DFT results

Task: estimate the LDA result for rocksalt sodium hydride (+2% biaxial strain parallel to (001)) (remark: without LO-TO splitting).
Answer: highest phonon wavenumber at q = 0 (without LO–TO splitting) 610 1/cm
Measurements on unstrained NaH (Fm-3m) find a highest zone-centre phonon of 500.3 cm⁻¹ (powder, zone-centre TO phonon).

Q: What does PET-OMat-S (machine-learned potential) give for Ag3Li in P63/mmc, no. 194?
A: The volume is 17 Å³/atom.

Q: What does PBEsol give for AlInCu2O4 in Imm2, no. 44 (-2% biaxial strain parallel to (100))?
A: The lattice parameter a is 3.115 angstrom, the lattice constant b is 22.30 angstrom, the cell length c is 5.310 angstrom, the density ρ is 5.995 g/cm³, the mean NN distance is 1.856 angstrom and the smallest first-neighbour distance of indium is 2.129 angstrom.

Q: What does PBE+D3(BJ) give for AuGaS2 in P-6m2?
A: The density ρ is 6.113 g/cm³, the mean NN distance is 2.356 angstrom, the lattice parameter a is 3.823 angstrom, the cell length c is 14.20 angstrom and the average distance from the Au site to its 4 nearest neighbors is 2.451 angstrom.

Task: estimate the PBE result for molybdenum phosphide in P-6m2, no. 187.
Answer: density of states N(E) averaged over approximately E_F ± 0.2 eV 0.399 states/eV per atom and average Fermi velocity 6.110 10⁵ m/s

Task: estimate the GW (G₀W₀@PBE) result for SnSi2Ge3 in Imm2, no. 44.
Answer: calculated bandgap 0.7 eV

Task: estimate the revPBE+D3(BJ) result for a sheet of MgCdCl4 (-0.75% biaxial strain in its plane).
Answer: EA 3.3 eV

Task: estimate the PBE result for TiZrN2 in P-6m2 (+3% biaxial strain in the (10-10) plane).
Answer: volume 11 Å³/atom

Q: What does PBE give for an atomically thin sheet of AsSbSeTe2 (remark: doubtful)?
A: The EA is 4.6 eV.

Q: What does Tersoff (force field) give for Ge2Si3 in R3m, no. 160 (+1% biaxial strain parallel to (0001))?
A: The volume is 21 Å³/atom.

Task: estimate the HSE06@PBE result for Ba2NF in P-3m1, no. 164.
Answer: calculated minimum direct band gap 2.659 eV

Q: What does PBEsol give for vanadyl phosphate in P4/n, no. 85?
A: The volume is 11 Å³/atom.
In experiments on VPO5 (Pnma), the volume is 11.87 Å³/atom (diffraction).

Task: estimate the SevenNet-l3i5 (machine-learned potential) result for Ta2NbN3 in R32 (+0.8% biaxial strain in the (10-10) plane).
Answer: volume 11 Å³/atom

Q: What does PBE give for an atomically thin sheet of VHfS4?
A: The magnetization M is 0.2 Bohr magnetons per atom.

Q: What does LAK give for MoTi4W3Si8 in Pm, no. 6 (-0.8% biaxial strain parallel to (010))?
A: The density of states N(E) averaged over approximately E_F ± 0.4 eV is 0.552 states/eV per atom.

Q: What does PBEsol give for AgLiP2S6 in C2, no. 5 (-1.5% (010) biaxial strain, out-of-plane dimension fixed)?
A: The calculated bandgap is 1.2 eV.

Task: estimate the PBEsol result for HfSiC2 in P63mc.
Answer: hole effective mass m_h* harmonically averaged over directions 1.197 m_0

Task: estimate the CHGNet 0.3.0 (machine-learned potential) result for rock-salt YBi in Fm-3m.
Answer: Voigt–Reuss–Hill shear modulus 12.78 GPa, VRH Young's modulus 35.15 GPa, second-order elastic constant C11 67.73 GPa, second-order elastic constant C12 36.36 GPa, second-order elastic constant C44 11.14 GPa and Poisson's ratio (Hill) 0.375

Q: What does LDA give for Ru2CoNiSi8 in C2/m (+2% biaxial strain in the (001) plane)?
A: The density of states N(E) averaged over approximately E_F ± 0.4 eV is 0.249 states/eV per atom.

Q: What does r2SCAN give for ZrHf3N4 in Pm-3m, no. 221?
A: The density ρ is 12.19 g/cm³, the mean NN distance is 2.265 angstrom, the lattice parameter a is 4.531 angstrom and the average distance from the Zr site to its 6 nearest neighbors is 2.265 angstrom.

Task: estimate the SevenNet-0 (machine-learned potential) result for damiaoite (In2Pt) (under an applied pressure of 3 GPa).
Answer: volume 22 Å³/atom
As measured, In2Pt (Fm-3m) at ambient pressure has a volume of 21.48 Å³/atom (diffraction).

Q: What does PBE+U give for MgEu2B2O6 in R-3m, no. 166?
A: The volume is 12 Å³/atom.

Q: What does PBE give for Sn4Mn4Ho2Er in Immm, no. 71?
A: The heat of formation is -0.2 eV per atom.

Task: estimate the PBE result for NaZnHCl2 in Pmmm (at 15 GPa).
Answer: lattice parameter a 3.219 angstrom, lattice constant b 3.276 angstrom, cell length c 6.641 angstrom, density ρ 3.800 g/cm³, mean NN distance 2.171 angstrom and smallest first-neighbour distance of zinc 1.609 angstrom

Q: What does LDA give for Ba2LaFe3O9 in P-3m1?
A: The density of states N(E) averaged over approximately E_F ± 0.4 eV is 0.340 states/eV per atom, the spin polarization near the Fermi level is -48.77 % and the maximum local spin moment is 2.588 Bohr magnetons.

Q: What does CHGNet 0.3.0 (machine-learned potential) give for Be12Pt in I4/mmm (+2.25% uniaxial strain along [001], other dimensions held)?
A: The lowest zone-centre optic mode frequency (negative when imaginary) is -30.52 1/cm.

Q: What does PBEsol give for InSc3Y3N7 in R3m, no. 160 (+0.75% biaxial strain parallel to (0001))?
A: The strain energy per atom is 1.792 meV atom⁻¹ and the ⟨σ_∥⟩ (tension positive) is 3.031 GPa.

Q: What does PBE+D3 give for Hg3STe2 in P3m1, no. 156 (remark: doubtful)?
A: The Voigt–Reuss–Hill shear modulus is 10.84 GPa, the VRH Young's modulus is 29.94 GPa, the second-order elastic constant C11 is 61.27 GPa, the second-order elastic constant C12 is 33.25 GPa, the second-order elastic constant C13 is 30.41 GPa and the second-order elastic constant C33 is 68.57 GPa.

Task: estimate the PET-OMat-S (machine-learned potential) result for TiWMoRuO8 in Pm, no. 6 (remark: doubtful: it relaxed to a cell whose proportions differ from the given one's by over 8%; without LO-TO splitting).
Answer: highest phonon wavenumber at q = 0 (without LO–TO splitting) 780 1/cm

Q: What does EAM (force field) give for NiCo5Fe4 in P4/mmm, no. 123 (uniaxially strained by -1.5% along [100])?
A: The volume is 11 Å³/atom.

Q: What does WC give for Sc3InGa2N6 in C2/c (remark: doubtful)?
A: The hole effective mass m_h* harmonically averaged over directions is 0.455 m_0.

Q: What does SevenNet-l3i5 (machine-learned potential) give for Sr2TeSeO6 in Pm, no. 6?
A: The heat of formation is -1.9 eV per atom.